Calculated properties

Compound & Symmetry & System & Method & Remark & Result & experiment \\
\hline
GaAl$_{2}$PAs$_{2}$(100) surface & Immm, no. 71 & film thickness 7.2 Å & LDA & doubtful: it includes the strain energy of another functional's geometry & surface energy 0.85 J m-2 & - \\
Ga$_{2}$Al$_{2}$AsSb$_{3}$ & P3m1, no. 156 & neutral V$_\text{Sb}$ (next to 1 Al and 3 Ga), supercell of 32 atoms & GGA-PBEsol & - & mean density of states in a window of roughly ±0.4 eV centred on E$_{F}$ 0.116 states/eV per atom & - \\
Ag$_{4}$Al$_{7}$ & C2/m, no. 12 & - & r²SCAN & - & volume per atom 16.3 A^3/atom & - \\
Cu$_{4}$AlGa$_{3}$Te$_{8}$ & C2, no. 5 & - & SevenNet-0 (machine-learned potential) & - & compression modulus 48 GPa & - \\
Sr$_{3}$Bi$_{2}$S$_{4}$Te$_{2}$ & R$\bar{3}$m, no. 166 & neutral Bi$_\text{Te}$, 33 atoms per supercell, pure elements as reference & r2SCAN+D3(BJ)-ATM & - & energy of formation 1.45 eV & - \\
D019 Ti$_{3}$Al & - & neutral N$_\text{i}$, supercell of 24 atoms & r²SCAN & - & max. displacement of host atoms 0.053 Å & - \\
Cu$_{3}$Ga$_{3}$SiSe$_{8}$ & P$\bar{4}$, no. 81 & Mn$_\text{Cu}$ (site 2 of 2), 1 in every 6 substituted & BEEF-vdW & doubtful: the moment doesn't fit the electron count, so bands are partly filled on this k-mesh & theoretical largest energy gap near the Fermi level 0.752 eV; theoretical energy gap between occupied and unoccupied states 0.000 eV & - \\
SC16 GaAs & Pa-3 & Se substituting for As, 1 in 16 & LDA & doubtful: it includes the strain energy of another functional's geometry & energy of substitution 0.00 eV & - \\
BrCeCs$_2$I$_5$ & Cm, No. 8 & - & SOGGA & - & volume per atom 42.7 A^3/atom & - \\
PtAs2 & Pa-3 & - & PET-OMAD-S (machine-learned potential) & - & formation energy per atom -0.52 eV atom⁻¹ & formation enthalpy -0.607 eV per atom (give or take 0.051, at 298 K, from decomposition pressures by torsion effusion) \\
Rh$_{4}$PdAl$_{5}$(110) surface & P4/mmm, no. 123 & film thickness 4.2 Å & SG4 & doubtful: it includes the strain energy of another functional's geometry & surface energy 2.18 J m-2 & - \\
PdPtCo$_{2}$Ge$_{2}$ & P4mm, no. 99 & - & r²SCAN & - & mean density of states in a window of roughly ±0.4 eV centred on E$_{F}$ 0.601 states/eV per atom; spin polarisation near the Fermi level -68.22 %; maximum spin magnetic moment on a single atom 1.109 Bohr magnetons & - \\
D0a NbPt$_{3}$(100) surface & - & film thickness 4.6 Å & r2SCAN+SOC & - & electron work function 5.25 eV & - \\
Mn3Ge & P63/mmc & - & HSE06 & - & mean density of states in a window of roughly ±0.4 eV centred on E$_{F}$ 0.512 states/eV per atom; spin polarisation near the Fermi level -53.93 %; maximum spin magnetic moment on a single atom 4.244 Bohr magnetons & ordered moment 2.4 μB (D0_19, for Mn, 77 K, composition Mn3.4Ge) \\
Ba$_{4}$Se$_{3}$Te & I4/mmm, no. 139 & - & HSE06 & - & formation energy per atom -2.22 eV atom⁻¹ & - \\
CaYSeS & R3m, no. 160 & neutral Ca$_\text{Y}$, 28 atoms per supercell, pure elements as reference & LDA & doubtful: it includes the strain energy of another functional's geometry & energy of formation -0.32 eV & - \\
VTa$_{2}$NbC$_{4}$(11$\bar{2}$0) surface & R3m, no. 160 & film thickness 6.2 Å & GGA-PBEsol & - & mean density of states in a window of roughly ±0.2 eV centred on E$_{F}$ 0.485 states/eV per atom & - \\
Cr$_{4}$Rh$_{4}$Ni$_{5}$(110) surface & I4/m, no. 87 & film thickness 6.5 Å & r²SCAN & - & total magnetic moment per atom 0.95 μ_B/atom & - \\
Ir3Co2 & R-3m & (10-11) surface, 4.6 Å film & r²SCAN & doubtful & mean density of states in a window of roughly ±0.2 eV centred on E$_{F}$ 1.134 states/eV per atom & - \\
PdAu$_{2}$Sn$_{3}$ & R$\bar{3}$c, no. 167 & - & AM05 & - & mean density of states in a window of roughly ±0.4 eV centred on E$_{F}$ 0.367 states/eV per atom & - \\
SrAu$_{2}$In & P6$_{3}$/mmc, no. 194 & neutral In$_\text{Au}$, supercell of 32 atoms & r2SCAN+SOC & - & mean density of states in a window of roughly ±0.4 eV centred on E$_{F}$ 0.431 states/eV per atom & - \\
ZrTa$_{2}$ & Fd$\bar{3}$m, no. 227 & - & N12 & - & mean density of states in a window of roughly ±0.4 eV centred on E$_{F}$ 1.863 states/eV per atom & - \\
Nb$_{4}$V$_{2}$Mo$_{3}$ & P$\bar{3}$m1, no. 164 & - & MS-B86bl & - & mean density of states in a window of roughly ±0.2 eV centred on E$_{F}$ 1.018 states/eV per atom & - \\
V$_{4}$NiGa(010) surface & Cmmm, no. 65 & film thickness 18.6 Å & HSE12 & - & theoretical energy gap 0.00 eV & - \\